Experiment gives Sb2S3 (Pnma) a = 11.314, b = 3.837, c = 11.234 Å (X-ray diffraction, on the paper's own axes) and a density of 4.64 g/cm³ (288 to 298 K). With PBE+D3(BJ), we obtain for Sb2S3 [Pnma] a lattice parameter a of 11.18 angstrom, a lattice parameter b of 3.846 angstrom, a c of 10.93 angstrom, a density of 4.804 g/cc, a mean nearest-neighbor separation of 2.544 angstrom and a shortest S nearest-neighbour distance of 2.502 angstrom.